Formula & Symmetry & System & observed & Theory & Remark & Result \\
\hline
Ni2ZrSn & Fm-3m & - & volume = 15.38 Å³/atom (diffraction) & vdW-DF3-opt2 & - & volume 15.4 Å³/atom \\
C40 NbSi2 & P6222 & - & a = 4.819, c = 6.592 Å (hexagonal) & optB88-vdW & - & lattice constant a 4.840 Å; lattice constant c 6.627 Å \\
kagome metal CsTi$_{3}$Bi$_{5}$ & - & - & - & r2SCAN0 & - & net magnetic moment 0.00 μB/atom \\
delta-TaN & Fm-3m & - & a = 4.344 Å (NaCl type) & revPBE & - & lattice constant a 4.432 Å \\
tungsten(VI) oxytetrafluoride & P-1 & - & - & PBE0 & it relaxed far from the starting structure & lattice constant a 5.828 Å; lattice constant b 9.173 Å; lattice constant c 9.255 Å; cell angle α 110.10 degrees; cell angle β 90.84 degrees; cell angle γ 90.76 degrees \\
rutile germanium(IV) oxide & P4$_{2}$/mnm & - & bulk modulus = 257.6 GPa (rutile, ultrasonics) & revTPSS & - & bulk modulus 235 GPa \\
Na$_{3}$Li(SO$_{4}$)$_{2}$·6H$_{2}$O & R3c & - & - & PBE+D3 & - & elastic constant C33 57.9 GPa; elastic constant C44 14.8 GPa; elastic constant C66 17.0 GPa \\
Heusler LiPd$_{2}$Ge & - & - & a = 6.008 Å (Heusler L21, 300 K, powder XRD) & vdW-DF3-opt2 & - & lattice constant a 6.033 Å \\
thallium arsenic selenide & R3m & - & band gap = 1.3 eV & B3LYP & it relaxed far from the starting structure & theoretical band gap 2.21 eV \\
rutile-type iron difluoride & - & - & C11 = 126.5 GPa (1.5 K), C12 = 98.7 GPa (at 1.5 K), C13 = 88.81 GPa (298 K) & r2SCAN & - & isotropic shear modulus 34.1 GPa; isotropic Young's modulus 92.5 GPa; isotropic Poisson's ratio 0.357; elastic constant C11 122 GPa; elastic constant C12 97.2 GPa; elastic constant C13 90.8 GPa \\
chlorargyrite (silver monochloride) & - & geometry optimized with r2SCAN & band gap = 3.25 eV (0 K, indirect) & r2SCANh & - & theoretical band gap 2.27 eV \\
Pb2Nb2O3(SeO3)4 & C2/c & - & volume = 15.45 Å³/atom (293 K, diffraction) & PBEsol & - & volume 15.6 Å³/atom \\
B20 rhenium monosilicide & - & - & volume = 13.61 Å³/atom (diffraction) & revPBE+D3 & - & volume 13.2 Å³/atom \\
PbCrO4 & P21/c & - & bulk modulus = 57 GPa (powder, 295 K, X-ray diffraction in a diamond cell) & PET-MAD, Reuss's bound at 300 K, on a structure that the potential relaxed and DFT didn't & - & bulk modulus 38 GPa \\
Bi$_{2}$I$_{4}$O$_{13}$ & P2$_{1}$2$_{1}$2$_{1}$ & - & - & BEEF-vdW & - & formation energy -0.59 eV/atom \\
tetragonal silver gallium disulfide & - & - & - & r2SCAN0 & the highest of several in any direction & LO phonon at Γ 408 cm⁻¹ \\
Nb$_{2}$CAs MAX phase & - & - & - & r2SCAN+D4 & - & formation energy -0.78 eV/atom \\
caesium tetrachlorocuprate & Pnma & - & Cs2CuCl4 (tetragonal layered, I4/mmm): saturation moment per atom = 0.1557 μB (in the basal plane, 2 K, SQUID magnetization) & revPBE+D3 & in its own antiferromagnetic order & net magnetic moment 0.00 μB/atom \\
LaTi$_{2}$Al$_{20}$ & Fd-3m & - & - & BLYP & - & net magnetic moment 0.00 μB/atom \\
LiBa$_{4}$Ga$_{5}$Se$_{12}$ & P-42$_{1}$c & - & volume = 27.35 Å³/atom (93 K, diffraction) & AM05 & - & volume 27.6 Å³/atom \\
GdPdBi & F-43m & - & a = 6.691 Å (300 K, powder X-ray diffraction) & HSEsol & - & lattice constant a 6.651 Å \\
monoclinic TaNi$_{3}$ & - & - & - & OFR2 & - & net magnetic moment 0.00 μB/atom \\
wurtzite cadmium monosulfide & P6$_{3}$mc & - & formation enthalpy = -144 kJ/mol (298 K) & optB86b-vdW & - & formation energy -0.65 eV/atom \\
alpha-Al2O3 & R-3c & - & band gap = 8.8 eV (α, 300 K) & PBEsol & - & theoretical band gap 6.03 eV \\